Simulation summary

formula; space group; case; functional; remark; result; measured
monoclinic Ti15TeO32; Cm; -; r2SCANh; -; cell volume per atom 10.5 Å³/atom; -
cubic ordered GaSb0.125As0.875; F-43m; -; r²SCAN; -; "shear modulus G 45 GPa; E 111 GPa"; -
trigonal ordered Mg0.5Cd0.5Te; P-3m1; -; r2SCAN+rVV10; -; formation energy -0.68 eV/atom; -
trigonal Ca3MgCdO5; P3m1; -; r²SCAN; -; calculated bandgap energy 2.03 eV; -
monoclinic LiCa3YMg3SeS7; Cm; -; r²SCAN; -; net spin moment 0.00 μB per atom; -
ReB2-type manganese diboride; -; -; r²SCAN; -; cell volume per atom 7.7 Å³/atom; MnB2 (P6/mmm): volume 7.92 Å³/atom (diffraction)
monoclinic CuAlF4; P2_1/c; -; r²SCAN; -; CO bond distance in the adsorbed state 1.130 Å; -
hexagonal BaCuGa; P6_3/mmc; (11-24) face; r²SCAN; -; γ_surf 0.63 J m⁻²; -
hexagonal antiperovskite Ba3SbN; -; (11-20) face; r²SCAN; -; γ_surf 0.57 J m⁻²; -
tetragonal HgIn2TiS6; I4_1/amd; -; r2SCAN+rVV10; -; "mass per unit volume 4.88 g/cm^3; decomposition energy ΔEd (compound minus competing phases) 82 meV/atom; crystal binding energy relative to isolated atoms 3.77 eV/atom"; -
triclinic BeCN2; P-1; -; r²SCAN; -; formation energy -0.53 eV/atom; -
orthorhombic PbMg2O4; Imma; -; r²SCAN; -; cell volume per atom 12.3 Å³/atom; -
orthorhombic Ti3Mo3Re; Pnma; -; r²SCAN; -; "mass per unit volume 9.46 g/cm^3; decomposition energy ΔEd (compound minus competing phases) 52 meV/atom; crystal binding energy relative to isolated atoms 5.68 eV/atom; density of states at the Fermi level 1.13 per eV per atom"; -
cubic K2BiNbO6; P23; -; r²SCAN; -; calculated bandgap energy 2.36 eV; -
cristobalite-type germanium oxide; P4_12_12; -; r²SCAN; -; "mass per unit volume 3.94 g/cm^3; decomposition energy ΔEd (compound minus competing phases) 72 meV/atom; crystal binding energy relative to isolated atoms 4.93 eV/atom"; "GeO2 (phase not stated): density 4.228 g/cm³ (298 K); GeO2 (tetragonal, P42/mnm): cohesive energy 4.9919 eV per atom (0 K)"
triclinic LiCu15InB15S32; P1; (1-10) face; r²SCAN; may be polar; γ_surf 0.34 J m⁻²; -
rhombohedral WO3 (tungstic oxide); R3; -; r2SCAN+U; -; net spin moment 0.00 μB per atom; -
orthorhombic ordered Hg0.25Zn0.75S; Pmn2_1; -; HSE; -; "calculated minimum direct band gap 2.41 eV; calculated electronic band gap Eg with SOC included 2.41 eV"; -
hexagonal NiTeO3 (nickel tellurite); P6_3; neutral O-site vacancy; r2SCANh; -; change in net magnetic moment per vacancy 0.00 μB; -
K2W7N12; P-31m; -; r²SCAN; -; "shear modulus G 98 GPa; E 248 GPa"; -
orthorhombic K2NaSc9In6Se18; Cmcm; -; r²SCAN; -; calculated bandgap energy 0.80 eV; -
tetragonal Fe4B; P-42_1c; (102) face; r²SCAN; -; γ_surf 2.36 J m⁻²; -
triclinic Cu7Se4; P-1; -; r²SCAN; -; calculated bandgap energy 0.00 eV; -
hexagonal Re4OsC2; P6_3/mmc; -; r²SCAN; -; cell volume per atom 11.9 Å³/atom; -